First-principles data

When O4TiV (space group Pmn21) (+6.75% [001]/[100] shear strain) is calculated with PBE+U, the largest spin moment on one atom is 1.001 μB.

When MnO4Sb (space group C2221) is calculated with PBE+U, the largest spin moment on one atom is 3.930 μB.

We ran DFT-PBEsol on HfNbO8Ti2 (space group Pm) and found that its largest spin moment on one atom is 0.202 μB.

We ran DFT-r2SCAN on CdF6NiRb (space group Imma) and found that its largest spin moment on one atom is 0.900 μB.

When CoNa2O7V2 (space group P-421m) is calculated with PBE+U, the largest spin moment on one atom is 2.670 μB.

We ran DFT-HSE06 on a sheet of NiClI and found that its largest spin moment on one atom is 1.530 μB.

When Cr3Li4O8Zn (space group R-3m) is calculated with DFT-r2SCAN, the largest spin moment on one atom is 2.680 μB.

When O3TiV (space group R3c) (biaxially strained by +2% in the (10-10) plane, cell otherwise fixed) is calculated with DFT-r2SCAN, the largest spin moment on one atom is 2.188 μB and the mean in-plane stress, positive in tension is 8.763 GPa.

When anatase O2V (fixed NbO2 cell) is calculated with WC, the largest spin moment on one atom is 1.119 μB.

When C4Cd3FeO12 (space group P-1) is calculated with PBE+U, the largest spin moment on one atom is 3.770 μB.

We ran DFT-r2SCAN on MnP2O7 (space group P21) and found that its largest spin moment on one atom is 2.860 μB.

When MnO (space group R-3m) is calculated with DFT-PBEsol, the largest spin moment on one atom is 4.250 μB. Experimentally, it has an ordered moment of 4.45 μB (AF rB1 (rhombohedrally distorted B1), for Mn).

We ran DFT-PBEsol on Gd2O2S (space group I4/mmm) and found that its largest spin moment on one atom is 6.776 μB. Experimentally, Gd2O2S (P-3m1) has an ordered moment of 6.78 μB (powder, for Gd, 1.8 K, magnetisation plateau above 12 T).

When AgCrSSe (space group R3m) (pressure: 6 GPa) is calculated with PBEsol+U, the largest spin moment on one atom is 3.099 μB.

We ran LAK on Bi2FeO6Ti (space group Amm2) (biaxially strained by -4.5% in the (001) plane) and found that its largest spin moment on one atom is 3.607 μB.

When Y10MnCd3 (space group P63/mmc) is calculated with DFT-PBE, the largest spin moment on one atom is 1.200 μB.

When NiO (space group R-3m) (+2.4% uniaxial deformation along [0001]) is calculated with SCAN, the largest spin moment on one atom is 1.571 μB. As measured, unstrained NiO (R-3m) has an ordered moment of 1.94 μB (for Ni, 2 K, neutron powder diffraction).

When FeGe2O8Sr3 (space group C2/c) is calculated with PBE+U, the largest spin moment on one atom is 3.740 μB.

We ran DFT-r2SCAN on perovskite CrO3Tl and found that its largest spin moment on one atom is 2.830 μB. In the lab, it shows an ordered moment of 2.46 μB (for Cr, 1.5 K, neutron powder diffraction).

We ran PBE+U on MnO4PdRb3 (space group Cmcm) and found that its largest spin moment on one atom is 3.790 μB.

We ran PBE+U on F10Mn2NaTi (space group Fdd2) and found that its largest spin moment on one atom is 4.310 μB.

When Fe2SbO5 (space group I41/amd) is calculated with DFT-PBE, the largest spin moment on one atom is 3.516 μB.

When Ga7Mn2Pb3 (space group C2/c) is calculated with DFT-PBE, the largest spin moment on one atom is 2.720 μB.

We ran DFT-PBEsol on MnPbSe2 (space group I41/amd) and found that its largest spin moment on one atom is 4.370 μB.